Calculated properties

lithium manganese aluminum oxide Li₃MnAl₃O₇ (space group R3̄m) by r2SCAN+U -> magnetization M 0.0 μB/atom
PtTe (space group R-3m), (0001) surface by r2SCAN -> surface energy σ 0.1 J/m²
BaFe₂Al₉ intermetallic (space group P6/mmm), double counting: fixed, bands: r2scan, kelvin: 600 by r2SCAN+DMFT at 600 K with a fixed double counting, paramagnetic -> calculated paramagnetic-phase band gap from dynamical mean-field theory 0.0 eV, DMFT mass enhancement 1.18, Sommerfeld constant per formula unit calculated within DMFT 19.3 mJ/(mol K²), largest long-time local moment (z component, paramagnetic DMFT) 0.22 Bohr magnetons, largest DMFT instantaneous on-site magnetic moment (z component) 1.58 Bohr magnetons; vs experimental value: BaFe2Al9 (hexagonal BaFe2Al9 type, P6/mmm): band gap 0 eV (metallic, no gap)
Cu8Cr4Ge3O16 (space group P2/m) by r2SCAN+U -> shear modulus 56 GPa, Young's modulus (Y) 150 GPa